{"formula": "rhombohedral Hf5Ti2N3", "sg": "R-3m, rhombohedral", "xc": "PET-OMat-S (machine-learned potential)", "bulk elastic modulus [GPa]": 150}
{"formula": "monoclinic ordered Zr2In0.5Ga0.5", "sg": "C2/m, monoclinic", "xc": "r2SCAN meta-GGA", "average distance from the Zr site to its 12 nearest neighbors [Å]": 3.141}
{"formula": "CaSiP2O8", "sg": "C2/c", "case": "-2.4% uniaxial strain along [001]", "xc": "HSE06 hybrid DFT", "calculated band-gap energy [eV]": 7.80}
{"formula": "rhombohedral Rb2O", "sg": "R-3m, rhombohedral", "xc": "DFT (PBEsol)", "calculated direct band gap [eV]": 0.719}
{"formula": "monoclinic ScAgV2O7", "sg": "C2, monoclinic", "xc": "mBJ", "calculated band-gap energy [eV]": 2.11}
{"formula": "monoclinic HfPd2Se6", "sg": "C2/m, monoclinic", "case": "+2% biaxial strain parallel to (010)", "xc": "r²SCAN+rVV10", "a [Å]": 12.47, "b [Å]": 3.686, "c-axis lattice parameter [Å]": 10.55, "crystal density [g/cm³]": 6.657, "average nearest-neighbor distance [Å]": 2.538, "smallest first-neighbour distance of palladium [Å]": 2.489}
{"formula": "In2AlSe4", "sg": "P-421m", "xc": "PET-OMat-S (machine-learned potential)", "formation energy [eV per atom]": -0.56}
{"formula": "rutile VO2", "sg": "P42/mnm", "case": "+1.5% shear strain between [001] and [100]", "xc": "r²SCAN+D3(BJ)", "net magnetization [μ_B/atom]": 0.33}
{"formula": "hexagonal Mg4ScAlO7", "sg": "P6_3/mmc, hexagonal", "xc": "DFT (PBEsol)", "m_e* [m_e]": 0.43}
{"formula": "rhombohedral BeHg3S2Se2", "sg": "R3m, rhombohedral", "xc": "DFT (PBEsol)", "formation energy [eV per atom]": -0.24}
{"formula": "triclinic C4H5N3Se5", "sg": "P-1, triclinic", "xc": "HISS", "calculated direct band gap [eV]": 1.998}
{"formula": "rhombohedral HfZrVSe6", "sg": "R3, rhombohedral", "xc": "MGGAC", "density of states within about 0.2 eV of the Fermi energy [states/eV per atom]": 0.566, "near-E_F spin polarization [%]": 79.93, "largest single-site spin moment (m_max) [Bohr magnetons]": 1.602}
{"formula": "orthorhombic Zr3NbTi2Ge4", "sg": "Amm2, orthorhombic", "xc": "r2SCAN meta-GGA", "volume per atom [Å³ per atom]": 17.9}
{"formula": "C4H12Sb10S8", "sg": "P-1", "case": "at 2 GPa", "xc": "HSE06+D3", "volume per atom [Å³ per atom]": 18.5}
{"formula": "rhombohedral Mg4Ge3Se5Te2", "sg": "R3m, rhombohedral", "xc": "SCAN", "volume per atom [Å³ per atom]": 22.7}
{"formula": "rhombohedral Ag6SbPS6", "sg": "R3, rhombohedral", "xc": "DFT (PBEsol)", "formation energy [eV per atom]": -0.11}
{"formula": "tetragonal HoSb2O4Cl", "sg": "P4/mmm, tetragonal", "xc": "revPBE0", "calculated band-gap energy [eV]": 2.44}
{"formula": "hexagonal Co7Ni", "sg": "P-6m2, hexagonal", "case": "at the lattice parameters of Co7Pd", "xc": "DFT (PBEsol)", "density of states within about 0.2 eV of the Fermi energy [states/eV per atom]": 0.880, "near-E_F spin polarization [%]": -62.75, "largest single-site spin moment (m_max) [Bohr magnetons]": 1.631}
{"formula": "WTe2", "sg": "P-6m2", "case": "-1.5% biaxial strain in the (0001) plane", "xc": "r2SCAN meta-GGA", "m_e* [m_e]": 0.44}
{"formula": "cubic TiV2Mn", "sg": "Fm-3m, cubic", "case": "at the lattice parameters of TiV2Mo", "xc": "MS0", "remark": "doubtful", "density of states within about 0.2 eV of the Fermi energy [states/eV per atom]": 0.597, "mean Fermi velocity ⟨v_F⟩ [10⁵ m/s]": 1.737, "near-E_F spin polarization [%]": -83.45, "largest single-site spin moment (m_max) [Bohr magnetons]": 2.977}
{"formula": "Cs2AgBiBr6", "sg": "Fm-3m", "case": "-1.2% biaxial strain in the (001) plane", "xc": "HSE06@PBE", "calculated direct band gap [eV]": 3.172, "observed": "Cs2AgBiBr6 (Fm-3m): smallest direct gap 2.5 eV (film, optical absorption)"}
{"formula": "Ti3NiS6", "sg": "R-3", "xc": "DFT (PBEsol)", "density of states within about 0.2 eV of the Fermi energy [states/eV per atom]": 0.362}
{"formula": "rhombohedral CoB2PbO6", "sg": "R-3, rhombohedral", "xc": "DFT (PBEsol)", "remark": "doubtful: the run may have ended in a false, metastable or unconverged electronic or spin state", "formation energy [eV per atom]": -1.67}
{"formula": "hexagonal Zr3Co2Cu3", "sg": "P-62m, hexagonal", "xc": "r2SCAN meta-GGA", "a [Å]": 6.661, "c-axis lattice parameter [Å]": 3.248, "crystal density [g/cm³]": 7.746, "average nearest-neighbor distance [Å]": 2.585, "smallest first-neighbour distance of cobalt [Å]": 2.585, "distance from Co to its farthest first-shell neighbor [Å]": 2.660}